Task: estimate the DFT-PBE result for B2 Co3 Y1 [P6/mmm] (ε_biax = +1% in the (0001) plane).
Answer: average volume per atom 11.0 A^3/atom
Experimentally, unstrained B2 Co3 Y1 (P6/mmm) has a volume of 11.01 Å³/atom (diffraction).

Q: What does PET-OMat-S (machine-learned potential) give for Mn1 Nb1 O4 [Cmmm] (remark: not the ground state)?
A: The lowest zone-center optical phonon frequency (negative if imaginary) is -48.58 cm⁻¹.

Q: What does PET-OMat-S (machine-learned potential) give for Nb1 Ni2 Sc1 [Pm] (-2.4% uniaxial strain parallel to [100])?
A: The E_strain is 0.809 meV atom⁻¹ and the σ_uniaxial (tensile > 0) is -0.850 GPa.

Q: What does DFT-PBEsol give for zinc-blende MgO?
A: The total-energy difference E − E_R-3m is 89.97 meV atom⁻¹.

Task: estimate the DFT-PBEsol result for Ba1 Ca1 Hf2 O6 [P4/mmm] (remark: without LO-TO splitting).
Answer: highest optical phonon frequency at Γ 825 cm⁻¹

Task: estimate the DFT-PBEsol result for C2 N3 Ti5 [R-3m].
Answer: formation enthalpy -1.57 eV/atom

Q: What does GW (G₀W₀@PBE) give for rock-salt NaF (under biaxial strain of +2% in the (001) plane, other dimensions fixed)?
A: The calculated E_gap is 10.62 eV.
Measurements on unstrained NaF (Fm-3m) find a band gap of 11.5 eV (approximate).

Q: What does PBE+U give for Co1 F6 Hg2 [Pnnm]?
A: The average volume per atom is 15.6 A^3/atom.